[BEEF-vdW] BaBiSe3 (space group P-1): calculated VBM–CBM gap = 0.00 eV; vs observed: BaBiSe3 (orthorhombic BaBiSe3 type, P212121): band gap 0.9 eV (powder, 300 K, diffuse reflectance)
[vdW-DF-cx] Sb2Se2S (space group R3m): bulk modulus K = 44 GPa
[r2SCAN] MgTe (space group P42/mnm), ε_[100] = +0.5%, uniaxial: strong optical absorption onset E_onset at 10 μm⁻¹ = 3.887 eV, reflectivity R(λ = 589 nm) = 16.84 %, real part of the complex refractive index at 589 nm = 2.392, extinction coefficient at 589 nm = 0.000, real part of the complex refractive index at 193 nm = 1.783, extinction coefficient at 193 nm = 2.230
[SevenNet-0+D3(BJ) (machine-learned potential)] Hf4ZrS5Se5 (space group P3m1): frequency of the lowest Γ-point optical mode (negative values denote imaginary frequencies) = 14.53 cm^-1